DFT results

Crystal & Symmetry & System & Functional & Result & experiment \\
\hline
Bi$_{7}$Sb & #160 & - & DFT (PBEsol) & highest zone-centre vibration of the computed cell 115.4 cm⁻¹; energy of mixing from Bi and Sb in the R-3m structure 2.340 meV/atom & - \\
HfSe$_{2}$ & #166 & (0001) plane strained biaxially by +1.5% & rev-vdW-DF2 & calculated smallest direct gap 1.478 eV & unstrained HfSe2 (1T, P-3m1): smallest direct gap = 2.02 eV (reflectivity) \\